Simulation summary

## Al2B4N5P (space group Cm)
DFT-r2SCAN results
remark: doubtful: it includes the strain energy of another functional's geometry
heat of formation: -0.75 eV atom⁻¹

## carbon dioxide (CO2) (space group P6422, no. 181)
SevenNet-l3i5 (machine-learned potential) results
heat of formation: -0.60 eV atom⁻¹

## HfSiS (space group P4/nmm)
DFT (LDA) results
heat of formation: -1.44 eV atom⁻¹

## PbSi2C2Sn (space group P3m1)
rev-vdW-DF2 results
heat of formation: 0.06 eV atom⁻¹

## Tb3Ni8B6 (terbium nickel boride) (space group Fmmm, no. 69)
DFT-PBE results
heat of formation: -0.45 eV atom⁻¹

## Fe2Co2N (space group P4/mmm)
DFT-PBE results
heat of formation: -0.02 eV atom⁻¹

## Zn4Ga2O7 (zinc gallium oxide) (space group P63/mmc, no. 194)
SevenNet-l3i5 (machine-learned potential) results
heat of formation: -1.57 eV atom⁻¹

## ordered HgS0.2Te0.8 (space group I4/mmm, no. 139)
DFT-PBE results
heat of formation: 0.01 eV atom⁻¹

## Sr2NiCoO6 (space group P4/mmm)
WC results
remark: doubtful: it includes the strain energy of another functional's geometry
heat of formation: -1.80 eV atom⁻¹

## ZrTi2CoSi4 (space group Pmm2)
DFT-PBEsol results
heat of formation: -0.53 eV atom⁻¹

## Li2VNbO6 (lithium vanadium niobium oxide) (space group Fm-3m, no. 225)
DFT-r2SCAN results
heat of formation: -2.49 eV atom⁻¹

## MgCuO2 (magnesium copper oxide) (space group P3m1, no. 156)
r2SCAN+rVV10 results
remark: doubtful: it includes the strain energy of another functional's geometry
heat of formation: -1.75 eV atom⁻¹

## Rb6BiAs (rubidium bismuth arsenide) (space group P4/mmm, no. 123)
DFT (LDA) results
heat of formation: -0.44 eV atom⁻¹

## ordered WSe0.75Te1.25 (space group P3m1, no. 156)
DFT-PBE results
remark: doubtful: it includes the strain energy of another functional's geometry
heat of formation: -0.17 eV atom⁻¹

## Y3TaO7 (yttrium tantalum oxide) (space group Cmcm, no. 63)
WC results
remark: doubtful: it includes the strain energy of another functional's geometry
heat of formation: -3.50 eV atom⁻¹

## Rb3Sb2Cl9 (space group P321)
DFT-r2SCAN results
remark: doubtful: it includes the strain energy of another functional's geometry
heat of formation: -1.58 eV atom⁻¹

## Mn-Pt-Pd compound Mn2PtPd (space group Pmmm, no. 47)
SevenNet-0 (machine-learned potential) results
remark: not the ground state
heat of formation: -0.28 eV atom⁻¹

## nickel monosilicide (NiSi) (space group Cmmm, no. 65)
SevenNet-l3i5 (machine-learned potential) results
remark: doubtful: it relaxed to a cell whose proportions differ from the given one's by over 8%
heat of formation: -0.29 eV atom⁻¹
expt.: NiSi (Pnma): formation enthalpy -86.3 kJ/mol

## MoPtS4 (molybdenum platinum sulfide) (space group P-3m1, no. 164)
rVV10 results
remark: doubtful: it includes the strain energy of another functional's geometry
heat of formation: -0.37 eV atom⁻¹

## δ-vanadium nitride
WC results
heat of formation: -1.11 eV atom⁻¹
expt.: formation enthalpy -52 kcal/mol, or -1.13 eV/atom (298 K)

## Li-Ir-In compound Li2IrIn (space group F-43m, no. 216)
PET-OMAD-S (machine-learned potential) results
heat of formation: -0.25 eV atom⁻¹

## HgHfNSb (space group P3m1)
MACE-MPA-0 (machine-learned potential) results
remark: doubtful: it relaxed to a cell whose proportions differ from the given one's by over 8%
heat of formation: 0.29 eV atom⁻¹

## CaCuOTe (space group Cmcm, no. 63)
MACE-MPA-0 (machine-learned potential) results
heat of formation: -1.31 eV atom⁻¹

## VSeS (space group P-6m2)
DFT-r2SCAN results
remark: doubtful: it includes the strain energy of another functional's geometry
heat of formation: -0.92 eV atom⁻¹